{"formula": "KNiCl₃", "sg": "Pm-3m", "xc": "r²SCAN+U", "volume [Å³/atom]": 22, "experiment": "KNiCl3 (P63cm): volume 23.80 Å³/atom (diffraction)"}
{"formula": "Cr₂Mn₂Ge₂C", "sg": "I4/mmm", "xc": "r²SCAN+rVV10", "volume [Å³/atom]": 14}
{"formula": "Ni₉H", "sg": "P-3m1", "xc": "DFT (r2SCAN)", "formation energy [eV atom⁻¹]": 0.0}
{"formula": "LiAlSeBr2", "sg": "C2221", "xc": "DFT (r2SCAN)", "volume [Å³/atom]": 28}
{"formula": "Co₂F₇", "sg": "P-1", "xc": "r²SCAN+U", "volume [Å³/atom]": 12}
{"formula": "NbVC₂", "sg": "I4₁/amd", "case": "NM calculation", "xc": "DFT (r2SCAN)", "volume [Å³/atom]": 10}
{"formula": "LaY₂Ir₇B₂", "sg": "R-3m", "xc": "DFT (r2SCAN)", "volume [Å³/atom]": 16}
{"formula": "Au₂AlCrO₄", "sg": "R-3m", "xc": "r²SCAN+U", "volumetric mass density [g/cc]": 9.64, "energy relative to competing phases [meV atom⁻¹]": 16}
{"formula": "BaFeAlSe4", "sg": "P1", "xc": "r²SCAN+rVV10", "volumetric mass density [g/cc]": 4.52, "energy relative to competing phases [meV atom⁻¹]": 29, "cohesive energy [eV atom⁻¹]": 4.34}
{"formula": "LiLaSiS4", "sg": "Ama2", "xc": "HSEsol", "net magnetization [μB/atom]": 0.0}
{"formula": "KNb(BO₃)₂", "sg": "R-3", "xc": "G₀W₀@r²SCAN, before the exciton", "calculated QP gap Eg (G₀W₀, no e–h interaction) [eV]": 5.14}
{"formula": "stannite Cu₂ZnGeS₄", "sg": "I-42m", "xc": "hybrid DFT (HSE06)", "calculated smallest valence-to-conduction band separation at the same k-point [eV]": 1.68, "experiment": "band gap 2.25 eV (stannite, 300 K, direct)"}